DFT results

ordered Si0.5Ge0.5 [No. 156], +1% biaxial strain in the (0001) plane by GFN1-xTB (tight binding) → calculated direct band gap 0.427 eV
InGa2AlSb4 [Pmm2] by PET-OMat-S (machine-learned potential) → formation energy per atom -0.12 eV/atom
carbon [No. 166], +2.4% biaxial strain in the (0001) plane by rev-vdW-DF2 → a 2.525 Å, c-axis length 20.67 Å, volumetric mass density 2.097 g/cm³, avg. NN distance r_NN 1.458 Å, minimum first-shell coordination distance d_min of C 1.458 Å, distance from C to its farthest first-shell neighbor 1.458 Å; vs measured: unstrained C (phase not stated): density = 3.5 g/cm³ (293 K, higher of two allotrope values)
Ti3Mo3Co7 [No. 160], +1.5% biaxial strain in the (11-20) plane, other dimensions held by DFT (PBEsol) → avg. NN distance r_NN 2.457 Å, minimum first-shell coordination distance d_min of Co 2.347 Å, distance from Co to its farthest first-shell neighbor 2.882 Å
Mn2Ni2N [Cmmm] by DFT (PBE) → net magnetic moment μ 1.24 μB/atom
La2ScTiO6 [No. 225], on the lattice of La2ScAlO6 by LAK → mean density of states in a window of roughly ±0.2 eV centred on E_F 0.431 states/eV per atom
tetragonal YOCl [P4/nmm] by GW (G₀W₀@PBE) → calculated direct band gap 6.881 eV
Fe3PtPd4 [No. 123] by EAM (force field) → lowest q = 0 optical phonon frequency ν_opt (minus sign if imaginary) 84.01 cm^-1
rutile-type silicon dioxide by PBEsol+D3(BJ) → formation energy per atom -2.88 eV/atom; vs measured: formation enthalpy = -874.4 kJ/mol (stishovite, 298 K)
ordered W0.5Mo0.5S2 [No. 187], at 1.5 GPa by DFT (PBE) → calculated direct band gap 1.582 eV; vs measured: W0.5Mo0.5S2 (alloy, P63/mmc) at ambient pressure: smallest direct gap = 1.85 eV (photoluminescence)
Ru4RhCo3 [No. 25], +1% biaxial strain in the (001) plane by SevenNet-l3i5 (machine-learned potential) → volume per atom 13.0 A^3/atom
ordered TiSe0.5S0.5 [No. 44], -0.75% biaxial strain in the (100) plane by DFT-LDA → volume per atom 14.9 A^3/atom